Computed values

Within HSE06@PBE, the (10-10) face of rhombohedral ZnMgO<sub>2</sub> [R-3m] (3.5 Å thick film) is found to have a calculated direct gap E<sub>g</sub>,dir of 3.093 eV. As measured, ZnMgO2 (alloy, P63mc) has a band gap of 4.5 eV (film).
The (100) face of orthorhombic NbTaAsP [Imm2] (10.0 Å thick film) was studied in revPBE (remark: doubtful: it includes the strain energy of another functional's geometry), where its E<sub>surf</sub> equals 2.26 J/m^2.
Within PBE+D3(BJ), substitutional N on the Se site (N<sub>Se</sub>) (site 2 of 2) in trigonal Mo<sub>3</sub>WS<sub>6</sub>Se<sub>2</sub> [P3m1] (with 16.7% nitrogen) is found to have an a-axis lattice constant of 3.169 Å, a c-axis lattice parameter of 24.42 Å, a ⟨d<sub>NN</sub>⟩ (dopant site, 3-fold coordination) of 1.993 Å and an atomic volume change ΔΩ/Ω<sub>0</sub> of -1.166 %.
Within PBE, cubic PdTeSe [P2<sub>1</sub>3] (remark: doubtful: it includes the strain energy of another functional's geometry) is found to have an energy relative to the composition-weighted average of PdTe<sub>2</sub> and PdSe<sub>2</sub> in their Pa-3 forms of 6.903 meV atom⁻¹.
Within PBEsol, Ge5Si2C [P3m1] is found to have an a-axis lattice constant of 3.763 Å, a c-axis lattice parameter of 12.54 Å, a theoretical density of 4.654 g/cm³, an average nearest-neighbour interatomic distance of 2.269 Å and a shortest interatomic contact of 2.036 Å.
Within LDA, the (110) surface of SnSi2 [I41/amd] (5.2 Å film) is found to have a near-Fermi-level density of states (DOS, window half-width ≈ 0.2 eV) of 0.569 states/eV per atom.
Within LDA, the (001) face of orthorhombic silver sulfate [Fddd] (15.3 Å thick film) is found to have a calculated band gap of 1.15 eV. Experimentally, bulk Ag2SO4 (orthorhombic, Fddd) has a band gap of 3.86 eV (powder, 300 K, UV-vis-NIR diffuse reflectance).
A neutral vanadium monovacancy (v<sub>V</sub>) in hexagonal MoVN<sub>2</sub> [P6<sub>3</sub>/mmc] (periodic cell with 32 atoms) was studied in r2SCAN, where its near-Fermi-level density of states (DOS, window half-width ≈ 0.4 eV) equals 0.336 states/eV per atom, its spin polarization around the Fermi energy equals 3.51 % and its largest atomic spin magnetic moment equals 0.639 μ_B.
The (11-20) surface of CuCrS2 [R3m] (5.2 Å film) was studied in PBEsol, where its average nearest-neighbour interatomic distance equals 2.232 Å, its film thickness measured between the outermost atomic centers equals 3.679 Å and its shortest interatomic contact equals 2.175 Å.
Within PBE, the (001) face of orthorhombic VTa<sub>2</sub>C<sub>3</sub> [Immm] (18.3 Å thick film) is found to have a workfunction of 4.00 eV.
Within HSEsol, a neutral Se-on-Sb antisite (6-fold site) in Sb2Se3 [Pnma] (40-atom cell) is found to have a calculated occupied-unoccupied gap of 0.000 eV.
The (100) surface of Ti3NbN4 [I4/mmm] (6.4 Å film) was studied in PET-OMat-S (machine-learned potential), where its E<sub>surf</sub> equals 0.96 J/m^2.
Within RPBE+D3, a 2D form of Sn<sub>3</sub>GeS<sub>4</sub>Se<sub>4</sub> (remark: doubtful: the cell and its end members may not have kept one structure) is found to have a mixing energy relative to isostructural SnSSe and GeSSe sheets of 12.82 meV atom⁻¹.
Within PET-MAD-S 1.6 (machine-learned potential), Ba4HgCdSn2 [R-3m, rhombohedral] (remark: without LO-TO splitting) is found to have a top zone-centre optical mode of 98 cm-1.
Within HSE06@PBE, the (11-20) face of rhombohedral ZnCdSe<sub>2</sub> [R3m] (4.2 Å thick film) is found to have an IP of 6.46 eV.
Within MACE-MPA-0 (machine-learned potential), orthorhombic PtIrGe<sub>2</sub> [Pmn2<sub>1</sub>] is found to have a VRH shear modulus G of 61.80 GPa and an E<sub>Hill</sub> of 164.7 GPa.
MoP2 [Cmc21] was studied in PBEsol, where its V/N equals 14.4 Å3/atom.
A neutral P vacancy (site 1 of 2) in Al5P4As [Cm] (30-atom cell) was studied in r2SCAN, where its mean radial displacement of the defect's first coordination shell (positive outward) equals -0.174 Å and its displacement d<sub>max</sub> of the most displaced host atom equals 0.400 Å.
Within optB88-vdW, the (100) face of orthorhombic SnHfO<sub>4</sub> [Cmmm] (6.8 Å thick film) is found to have an E<sub>surf</sub> of 1.00 J/m^2.
Within AM05, the (11-20) face of rhombohedral aluminum hydride [R-3c] (6.7 Å thick film) (remark: doubtful: it includes the strain energy of another functional's geometry) is found to have an E<sub>surf</sub> of 0.58 J/m^2.
Substitutional Fe on the Ir site (Fe<sub>Ir</sub>) in pyrite-type iridium disulfide (sublattice concentration 1/8) was studied in PBEsol (remark: doubtful), where its ΔE<sub>sub</sub> equals -0.72 eV.
orthorhombic Al<sub>6</sub>Ag<sub>2</sub>ZnNb<sub>4</sub>Si<sub>3</sub> [Pmm2] was studied in PW91, where its near-Fermi-level density of states (DOS, window half-width ≈ 0.4 eV) equals 0.344 states/eV per atom.
The (010) face of α-tin monosulfide (8.0 Å thick film) was studied in HSE06@PBE, where its EA equals 3.87 eV. Experimentally, SnS (Pnma) has an electron affinity of 3.65 eV (single crystal, 300 K, XPS and IPES).
The (10-10) surface of PdTe2 [P-3m1] (10.5 Å film) was studied in r2SCAN+rVV10 (remark: doubtful), where its near-Fermi-level density of states (DOS, window half-width ≈ 0.2 eV) equals 0.257 states/eV per atom.